First-principles data

Sr2HfTiO6 in Amm2, +3% shear strain between [001] and [100]; GGA-PBEsol; CBM effective mass 2.22 mₑ
Sr2IrVO6 in I4/m, +2% biaxial strain in the (110) plane; GGA-PBE; cell volume per atom 12 Å³/atom
BeTeO4 in I-4; GGA-PBEsol (remark: doubtful); hole effective mass (harmonic mean over directions) 2.385 mₑ
Au3Cu in Pm-3m; PET-OMAD-S (machine-learned potential); cell volume per atom 16 Å³/atom; vs measured: volume 15.58 Å³/atom (diffraction)
CdZnTe2 in I-42d; PET-MAD-S 1.6 (machine-learned potential); cell volume per atom 32 Å³/atom
Sr2RuSnO6 in P4/mbm; GGA-PBE (remark: doubtful: it includes the strain energy of another functional's geometry); ΔEf -2.0 eV atom⁻¹
L11 PtCo in R-3m; DFT-LDA; magnetic moment per atom 1.0 μ_B/atom; vs measured: PtCo (P4/mmm): net moment 1.2 μB/atom
rutile-type TaO2, at 6 GPa; GGA-PBEsol; cell volume per atom 11 Å³/atom; vs measured: TaO2 (I41/a) at ambient pressure: volume 11.31 Å³/atom (diffraction)